Computed values

We ran DFT (PBEsol) on C8 Si7 Sn1 (No. 8) and found that its volume per atom is 11 Å³/atom. We ran PET-OMat-S (machine-learned potential) on As2 B4 N1 P1 (No. 111) and found that its formation energy per atom is 0.0 eV atom⁻¹. We ran DFT (r2SCAN) on Cu2 Ga2 S1 Se3 (No. 5) and found that its computed band gap E_g is 0.5 eV. Experiment gives CuGaS0.5Se1.5 (alloy, I-42d) a band gap of 1.87 eV (experimental value quoted from Samanta). We ran PBE+D3(BJ) on Al3 Ga1 N4 (No. 6) ([100] axis strained by -3%, remaining dimensions unchanged) and found that its CBM effective mass is 0.29 mₑ. When Na2 O4 V1 Zn1 (No. 187) is calculated with DFT (PBE), the formation energy per atom is -1.7 eV atom⁻¹. When Cd3 Se4 Zn1 (No. 6) (+1.6% [100] uniaxial strain) is calculated with PET-OMAD-S (machine-learned potential), the volume per atom is 27 Å³/atom. We ran rVV10 on brucite H2MgO2 and found that its elastic stiffness c33 is 76.49 GPa, its elastic stiffness c44 is 28.53 GPa and its Hill-averaged Poisson ratio is 0.210. Experimentally, it has a C33 of 46.3 GPa (brucite, trigonal, single crystal, 300 K, Brillouin scattering) and a C44 of 21.7 GPa (brucite, trigonal, single crystal, 300 K, Brillouin scattering). We ran GW (G0W0 from PBE) on Mg1 O2 Zn1 (No. 123) ((001) in-plane biaxial strain of -0.75%) and found that its computed smallest direct gap is 4.624 eV. Experimentally, Mg1 O2 Zn1 (alloy, P63mc) has a band gap of 4.5 eV (film). When Fe6Co (C2/m) (-1.5% uniaxial strain along [001]) is calculated with PET-OMat-S (machine-learned potential), the volume per atom is 11 Å³/atom. When Al1 Ga1 P2 (No. 115) (-2.25% [110] uniaxial strain) is calculated with GFN1-xTB (tight binding), the lowest q = 0 optical phonon frequency ν_opt (minus sign if imaginary) is 104.7 cm^-1. When Ge1 Hf1 Ni1 Si1 (No. 6) is calculated with DFT (PBEsol), the electronic density of states near the Fermi level (within about 0.2 eV) is 0.521 states/eV per atom. When TiTaCu6 (Pmm2) is calculated with PET-MAD-S 1.6 (machine-learned potential) (remark: without LO-TO splitting), the highest Γ-point phonon frequency is 266 cm^-1. We ran DFT (PBEsol) on HfTa4C5 (R-3m) (+1% biaxial strain in the (0001) plane, other dimensions held) and found that its mean nearest-neighbour distance is 2.242 Å, its shortest center-to-vertex distance in the C coordination polyhedron is 2.229 Å and its longest C–X distance (X = first-shell neighbor) is 2.292 Å. We ran DFT (PBE) on NaAuRe2O8 (I-4) (at 1.5 GPa) and found that its harmonic average of the effective mass of holes over crystal directions is 3.990 mₑ. When Ge2Au2Te5 (P-3m1) (on the lattice of Ge2Sc2Te5) is calculated with DFT (PBE), the electronic density of states near the Fermi level (within about 0.2 eV) is 0.618 states/eV per atom. We ran DFT (LDA) on Li3 Na1 (No. 225) and found that its incompressibility is 12 GPa.